Simulation summary

r2SCAN+rVV10 run on monoclinic LaVO₄, substitutional Lu impurity at the vanadium site, substitution level 1/4 (remark: doubtful) finished: calculated maximum gap around the Fermi energy = 1.943 eV [experiment: undoped LaVO4 (monoclinic monazite, P21/c): band gap = 3.5 eV (powder)]
r2SCAN run on CdSnP₂ chalcopyrite, substitutional Ag impurity at the Sn site, substitution level 1/8 finished: calculated maximum gap around the Fermi energy = 0.600 eV, calculated occupied-unoccupied gap = 0.000 eV [experiment: undoped CdSnP2 (chalcopyrite, I-42d): band gap = 1.17 eV]
HSE06 run on orthorhombic perovskite YScO₃ finished: calculated maximum gap around the Fermi energy = 6.369 eV, calculated occupied-unoccupied gap = 6.369 eV [experiment: YScO3 (phase not stated): band gap = 5.8 eV (film, co-sputtered on Ge)]
HSE06 run on stannite Cu2CdSiTe4 [I-42m], Mn substituting for Cu, 1 in 8 (remark: doubtful: the moment doesn't fit the electron count, so bands are partly filled on this k-mesh) finished: calculated maximum gap around the Fermi energy = 1.093 eV, calculated occupied-unoccupied gap = 0.000 eV, total spin magnetic moment of the cell = 4.75 μB, maximum site-projected spin moment = 4.403 μB
HSE06 run on Y₃BiO₆ [R-3], substitutional Ge impurity at the Bi site (site 2 of 2), substitution level 1/4 finished: calculated maximum gap around the Fermi energy = 1.629 eV, calculated occupied-unoccupied gap = 1.204 eV, total spin magnetic moment of the cell = 1 μB, maximum site-projected spin moment = 0.285 μB
HSE06 run on monoclinic Cu₂SiS₃ finished: calculated maximum gap around the Fermi energy = 2.460 eV, calculated occupied-unoccupied gap = 2.460 eV [experiment: band gap = 2.56 eV (powder)]
HSE06 run on Y₂SSeH₂ [P-3m1] finished: calculated maximum gap around the Fermi energy = 2.783 eV, calculated occupied-unoccupied gap = 2.783 eV
HSE12 run on PdTl₂F₆ [P-3m1], substitutional In impurity at the Tl site, substitution level 1/6 finished: calculated maximum gap around the Fermi energy = 3.129 eV, calculated occupied-unoccupied gap = 3.129 eV
PBEsol0 run on BaBF5 [Pmn21], Al substituting for B, 1 in 4 finished: calculated maximum gap around the Fermi energy = 10.02 eV, calculated occupied-unoccupied gap = 10.02 eV
HSE06 run on Cd₅ZnSe₃Te₃ [P3m1], substitutional Sb impurity at the Te site (site 2 of 3), substitution level 1/9 (remark: doubtful) finished: calculated maximum gap around the Fermi energy = 0.993 eV
vdW-DF2 run on wurtz-kesterite Cu₂ZnSiS₄ finished: calculated maximum gap around the Fermi energy = 1.646 eV, calculated occupied-unoccupied gap = 1.646 eV [experiment: Cu2ZnSiS4 (wurtz-stannite, Pmn21): band gap = 2.97 eV (300 K, indirect)]
GFN1-xTB (tight binding) run on PtS₂ [Fd-3m], neutral S-on-Pt antisite, 24-site supercell finished: calculated maximum gap around the Fermi energy = 0.727 eV, calculated occupied-unoccupied gap = 0.727 eV [experiment: undoped PtS2 (P-3m1): band gap = 0.95 eV (layer-type structure)]
HSE06 run on KBiS₂ [P-3m1], neutral Bi-on-S antisite, 36-site supercell finished: calculated maximum gap around the Fermi energy = 1.106 eV, calculated occupied-unoccupied gap = 0.173 eV, maximum site-projected spin moment = 0.270 μB [experiment: KBiS2 (R-3m): optical gap = 1.55 eV (at room temperature, by diffuse reflectance, on a powder)]
r2SCAN+rVV10 run on Cs2Sr2AsSb [P4mm], neutral Cs-on-Sr antisite, 24-atom cell finished: calculated maximum gap around the Fermi energy = 1.185 eV, calculated occupied-unoccupied gap = 0.000 eV
HSE06 run on hexagonal BiPO4 [P3121] finished: calculated maximum gap around the Fermi energy = 5.781 eV, calculated occupied-unoccupied gap = 5.781 eV [experiment: BiPO4 (phase not stated): band gap = 3.85 eV]
HSE03 run on BiRhBr₆, atomically thin sheet finished: calculated maximum gap around the Fermi energy = 2.576 eV, calculated occupied-unoccupied gap = 2.576 eV